First-principles data

At the PBE+D3 level, a sheet of H2ZnO2 (+0.5% biaxial strain in its plane) shows a ΔE vs. the undeformed cell of 0.224 meV atom⁻¹ and a mean normal membrane stress (tension positive) of 0.412 N/m. According to GGA-PBE, orthorhombic Ba₃SrZr₂O₈ (space group Amm2) (+3% uniaxial strain along [001], other dimensions held) (remark: doubtful) has a me* of 0.54 mₑ. At the PBE+D3(BJ) level, WMoSe2Te2 (space group P21/m) (+0.75% uniaxial strain along [100]) shows a DOS near EF (about ±0.4 eV) of 0.328 states/eV per atom, a ΔE vs. the undeformed cell of 0.572 meV atom⁻¹ and an applied uniaxial stress (σ > 0 for tension) of 1.067 GPa. According to HSE06 hybrid DFT, trigonal MgCdSTe (space group P3m1) (+1% biaxial strain in the (0001) plane) has a calculated bandgap of 1.56 eV. At the GGA-PBE level, tetragonal bismuth oxyselenide (Bi₂O₂Se) (space group I4/mmm) shows a lattice constant a of 3.930 Å, a length of lattice vector c of 12.41 Å, a mass per unit volume of 9.167 g cm⁻³ and an average distance from each atom to its closest neighbor of 2.540 Å. In the lab, it shows a = 3.891, c = 12.21 Å (quoted from Boller 1973). According to GGA-PBE, a 2D sheet of TaWS₄ has a work function Φ of 5.83 eV. At the vdW-DF-cx level, hexagonal MoReSe₄ (space group P6̄m2) shows a DOS near EF (about ±0.2 eV) of 0.584 states/eV per atom, a spin polarization P close to the Fermi level of 6.59 % and a highest spin magnetic moment among all atomic sites of 0.233 μ_B. At the DFT-LDA level, Fe2SeTe (space group P4mm) (-2.4% biaxial strain in the (001) plane) shows a DOS near EF (about ±0.2 eV) of 0.840 states/eV per atom, a Fermi velocity averaged over the Fermi surface of 2.503 10⁵ m/s, a spin polarization P close to the Fermi level of -16.16 %, a highest spin magnetic moment among all atomic sites of 1.689 μ_B, a ΔE vs. the undeformed cell of 12.24 meV atom⁻¹ and an average of the two in-plane principal stresses (tension taken as positive) of -4.768 GPa. At the r2SCAN meta-GGA level, orthorhombic ordered In₀.₂₅Ga₀.₇₅Sb (space group Amm2) shows an atomic volume of 30.4 Å³ per atom. According to SevenNet-l3i5 (machine-learned potential), a 2D sheet of ordered SnS₁.₅Se₀.₅ has an enthalpy of formation of -0.37 eV per atom. According to HSE06@PBE, hexagonal MgGa₂SiO₆ (space group P6̄m2) (at 3 GPa) has a calculated bandgap of 2.27 eV. According to GGA-PBEsol, tetragonal SnZr₂NbO₈ (space group P4̄m2) has an enthalpy of formation of -2.80 eV per atom.